Calculated properties

We ran r2SCAN+D4 on C6Cl6 (P21/c) and found that its conduction-band effective mass is 0.87 m0.

We ran DFT-PBEsol on nickel and found that its compression modulus is 227 GPa. In the lab, it shows a bulk modulus of 187.6 GPa (0 K).

When RhIn₂ (Fm3̄m) is calculated with DFT-PBEsol, the lowest optical-branch frequency at the BZ center (negative for an imaginary mode) is 144.2 cm-1.

We ran DFT-PBEsol on Mg₆PbO₈ (Fm3̄m) and found that its conduction-band effective mass is 0.33 m0.

We ran MACE-MPA-0+D3(BJ) (machine-learned potential) on Mg₂SnSiN₄ (I4̄) and found that its lowest optical-branch frequency at the BZ center (negative for an imaginary mode) is 204.5 cm-1.

When VNi₂Te₆ (C2/m) (under an applied pressure of 6 GPa) is calculated with vdW-DF2, the magnetic moment per atom is 0.19 μB per atom.

We ran DFT-PBEsol on Ba2NiLi3Si2 (P3m1) and found that its lowest optical-branch frequency at the BZ center (negative for an imaginary mode) is 31.62 cm-1.

We ran DFT-PBEsol on Cd₃Zn₃SSe₅ (P3m1) and found that its average volume per atom is 24.7 Å³ per atom.

When C5FeO5 (C2/c) (at 1 GPa) is calculated with r2SCAN0, the calculated VBM–CBM gap is 5.76 eV.

When In₂Sc₃Ga₂As₇ (I4mm) is calculated with DFT-PBEsol, the E_f is -0.55 eV per atom.

We ran optPBE-vdW on Co₂NiAl₄ (R3̄m) and found that its density of electronic states g(E) within roughly 0.2 eV on either side of the Fermi level is 0.436 states/eV per atom.

When m-lanthanum orthoniobate (shear strain of +2.25% between the [100] and [010] directions) is calculated with DFT-HSE06, the conduction-band effective mass is 1.14 m0.